Calculated properties

DFT-HSE06 predicts that BaGa2Mg4Sn (space group P4/mmm, #123) has a bulk modulus K of 41 GPa.
r2SCAN+D3(BJ)-ATM gives BiO8Sr3V (space group R3m, #160) a formation energy of -2.51 eV/atom.
evGW0@PBEsol predicts that AlBCu2Se4 (space group I-4, #82) (uniaxial strain ε = -1.5% along [001]) has a calculated E_gap of 2.35 eV.
HSE06+D3 gives Ga2TeS (space group P63mc) (at 4 GPa) (remark: without LO-TO splitting) a highest optical phonon frequency at Γ of 338 cm⁻¹.
BLYP predicts that pyrochlore Lu2O7V2 has an electronic density of states near the Fermi level (within about 0.4 eV) of 0.446 states/eV per atom, a spin polarization near the Fermi level of 98.74 % and a max. atomic spin moment ms of 0.975 μB. Experimentally, Lu2O7V2 (Fd-3m) has an ordered moment of 0.97 μB (powder, for V, 5 K, SQUID saturation moment per V).
DFT-HSE06 gives BaInRh2 (space group R-3m, #166) a lowest zone-center optical phonon frequency (negative if imaginary) of 45.01 cm⁻¹.
r2SCAN+SOC predicts that N3Y2Zr (space group C2/m, #12) has an electronic density of states near the Fermi level (within about 0.4 eV) of 0.191 states/eV per atom.
PET-MAD-S 1.6 (machine-learned potential) gives Ag2CdGeS2Se2 (space group C2) a formation energy of -0.41 eV/atom.
DFT-PBEsol predicts that Rh2O3(II)-type Ga2O3 ((010) plane strained biaxially by +1%) has a strain energy per atom of 2.307 meV per atom and a ⟨σ∥⟩ (tension positive) of 3.845 GPa.
DFT-r2SCAN gives Hg6S5Se (space group C222, #21) (remark: without LO-TO splitting) a highest optical phonon frequency at Γ of 266 cm⁻¹.
DFT (LDA) predicts that P3Sn (space group Pmm2, #25) (remark: doubtful) has an average Fermi velocity of 5.818 10⁵ m/s.
PET-OMat-S (machine-learned potential) predicts that CaPRu2Si (space group I4mm, #107) has a formation energy of -0.84 eV/atom.